Calculated properties

Mo2Al2C (space group No. 194), on the lattice of Mo2Ga2C by BEEF-vdW -> density of states within about 0.2 eV of the Fermi energy 0.426 states/eV per atom
NiAs-type AlAs (space group No. 194), -2% biaxial strain in the (0001) plane by r2SCAN meta-GGA -> volume per atom 18 Å³/atom [expt.: unstrained AlAs (F-43m): volume 22.67 Å³/atom (diffraction)]